DFT results

We ran GGA-PBEsol on SrCd2S3 (Cmmm) and found that its ΔHf is -0.86 eV per atom.
We ran r2SCAN+rVV10 on WMo2VSe8 (P-6m2) (+0.5% biaxial strain in the (0001) plane) and found that its average DOS within approximately ±0.4 eV of the Fermi level is 0.114 states/eV per atom, its spin polarisation of the electronic states near the Fermi level is -22.48 % and its largest local magnetic moment (spin contribution) is 1.091 μB.
We ran revPBE on GaTaC2 (P63mc) and found that its calculated energy band gap is 0.62 eV.
We ran GGA-PBE on LiNbO3-type lithium tantalate (-0.75% uniaxial strain along [11-20]) and found that its harmonic mean of the directional hole effective masses is 2.066 m_e, its strain energy per atom is 0.365 meV/atom and its longitudinal stress in uniaxial tension (+) or compression (−) is -1.455 GPa.
We ran MACE-MPA-0 (machine-learned potential) on super-Cmcm indium(III) antimonide (-0.8% uniaxial strain along [001]) (remark: doubtful: it relaxed to a cell whose proportions differ from the given one's by over 8%) and found that its strain energy per atom is 0.145 meV/atom and its longitudinal stress in uniaxial tension (+) or compression (−) is -0.205 GPa.
We ran PET-OMat-S+D3(BJ) (machine-learned potential) on ScInSe2Te (R3m) (remark: doubtful: the cell is unstable against strain in DFT) and found that its elastic tensor component C11 is 66.58 GPa, its elastic tensor component C12 is 52.28 GPa, its elastic tensor component C13 is 22.67 GPa, its elastic tensor component C33 is 49.06 GPa and its elastic tensor component C44 is 0.16 GPa.
When ordered PbS0.5Te0.5 (C2/m) is calculated with PET-OMat-S (machine-learned potential), the average volume per atom is 37.5 A^3/atom.
When rock-salt lead(II) telluride (Fm-3m) (+2.4% uniaxial strain along [001]) is calculated with PBE0, the calculated lowest direct bandgap is 1.719 eV. In the lab, unstrained PbTe (rocksalt, Fm-3m) shows a smallest direct gap of 0.32 eV (300 K).
We ran LDA (VWN) on WS2 (Pa-3) (at 3 GPa) (remark: doubtful: it includes the strain energy of another functional's geometry) and found that its enthalpy with the R3m phase taken as zero is 642.2 meV/atom.
When Zn4SSe2Te (P3m1) is calculated with SevenNet-0 (machine-learned potential), the elastic tensor component C44 is 17.32 GPa, the VRH Poisson's ratio is 0.343, the longitudinal sound speed in the polycrystalline material is 4.040 km s⁻¹, the polycrystalline transverse sound velocity is 1.977 km s⁻¹ and the ΘD (elastic) is 228.6 K.
When Hg2ClI (I4mm) (+2% uniaxial strain along [110]) is calculated with PBEsol+D3, the calculated energy band gap is 1.81 eV.
We ran r2SCAN meta-GGA on FePd2PtNi4 (P4mm) (+0.75% uniaxial strain along [001]) and found that its total magnetic moment per atom is 0.89 μB per atom.
We ran PBE0 on zinc-blende boron phosphide (F-43m) and found that its calculated energy band gap is 2.86 eV. In the lab, BP (F-43m) shows a band gap of 2.0 eV (zinc blende).
We ran DFT-LDA on a freestanding sheet of bismuth iodide and found that its ionization energy is 6.56 eV.
When orthorhombic SrSnO3 (Pnma) (+2% uniaxial strain along [010]) is calculated with PBE+D3, the calculated energy band gap is 1.78 eV. Experiment gives unstrained SrSnO3 (Pnma) a band gap of 4.16 eV.
We ran GGA-PBE on InAlO3 (R3m) (-1.5% biaxial strain in the (10-10) plane) (remark: without LO-TO splitting) and found that its highest phonon wavenumber at q = 0 (without LO–TO splitting) is 653 1/cm.
We ran HSE06@PBE on ordered Mg0.125Zn0.875S (P3m1) (+1% biaxial strain in the (0001) plane) and found that its calculated lowest direct bandgap is 3.256 eV.
When InAg3Li4S4 (P-43m) is calculated with GGA-PBE, the ΔHf is -0.61 eV per atom.
We ran GFN1-xTB (tight binding) on anatase (titania) and found that its Hill shear modulus is 41.51 GPa, its VRH Young's modulus is 112.2 GPa, its structural energy difference relative to the C2/c form is -7.07 meV/atom, its VRH Poisson's ratio is 0.352 and its longitudinal sound speed in the polycrystalline material is 6.462 km s⁻¹. In the lab, TiO2 (P42/mnm) shows a shear modulus of 111.6 GPa (Hill average of measured elastic constants). In the lab, TiO2 (phase not stated) shows a longitudinal speed of sound of 9.26 km/s (298 K). In the lab, TiO2 (rutile, P42/mnm) shows a Young's modulus of 290 GPa and a Poisson's ratio of 0.278 (single crystal, 298 K, Hill average from single-crystal constants, ultrasonic pulse).
We ran GGA-PBEsol on MoRe3 (I4/mmm) and found that its average volume per atom is 14.8 A^3/atom.
We ran GGA-PBE on AlPb2NbO6 (I4mm) (Amm2 order with 100% unlike pairs) (remark: doubtful) and found that its harmonic mean of the directional hole effective masses is 0.457 m_e.
We ran GGA-PBE on Heusler MgNi2In (Fm-3m) (-1.5% biaxial strain in the (001) plane) and found that its average volume per atom is 14.7 A^3/atom.
When Pt2S2SeTe (C2/m) (-0.5% uniaxial strain along [010]) is calculated with rev-vdW-DF2, the average DOS within approximately ±0.4 eV of the Fermi level is 0.277 states/eV per atom, the strain energy per atom is 0.196 meV/atom and the longitudinal stress in uniaxial tension (+) or compression (−) is -0.573 GPa.
We ran DFT-LDA on CuInCl4 (C2/m) (remark: without LO-TO splitting) and found that its highest phonon wavenumber at q = 0 (without LO–TO splitting) is 299 1/cm.
When Sc3Al2N5 (C2/m) (+1.5% biaxial strain in the (100) plane) is calculated with r2SCAN meta-GGA, the maximum first-shell bond length around nitrogen is 2.316 Å and the strain perpendicular to the (100) plane is -0.662 %.
When 15R-silicon carbide (+1% biaxial strain in the (0001) plane) is calculated with BLYP+D3(BJ), the calculated energy band gap is 2.21 eV. Experiment gives unstrained SiC (15R, R3m) a band gap of 3.0 eV (indirect).
We ran PBE+D3(BJ) on TaWMo2Se8 (P-6m2) (-0.8% biaxial strain in the (0001) plane) and found that its calculated energy band gap is 0.00 eV.
When double perovskite Ba2MgWO6 (Fm-3m) is calculated with GGA-PBE (remark: without LO-TO splitting), the highest phonon wavenumber at q = 0 (without LO–TO splitting) is 780 1/cm. In experiments on it, the highest zone-centre phonon is 812 cm⁻¹ (powder, Raman).
When Cs2PbSnBr6 (P4/mmm) (P4/mmm order with 67% unlike pairs) is calculated with r2SCAN meta-GGA, the ρ is 4.358 g cm⁻³ and the average nearest-neighbor distance is 3.171 Å.
When TaWMoP3 (Amm2) is calculated with optB88-vdW, the average DOS within approximately ±0.2 eV of the Fermi level is 0.456 states/eV per atom.
When Ba2ScTaO6 (P4/mmm) is calculated with SevenNet-l3i5 (machine-learned potential), the elastic tensor component C44 is 82.80 GPa.
We ran GGA-PBEsol on wurtzite cadmium sulphide (+2% uniaxial strain along [11-20]) and found that its calculated lowest direct bandgap is 1.043 eV. In the lab, unstrained CdS (P63mc) shows a band gap of 2.4 eV (295 K).